According to HSE06, pyrochlore cadmium osmate has a heat of formation of -1.06 eV atom⁻¹.
According to r²SCAN+D3, antimony trioxide (Sb2O3) (Fd-3m) has a volume per atom of 17.2 Å3/atom. When it is measured, the volume is 17.34 Å³/atom (diffraction).